How well do first-principles methods describe V3O5 (C2/c)?

Volume. Calculations give 12.13 Å³/atom with r2SCAN+U. In the lab it is 10.17 Å³/atom (diffraction).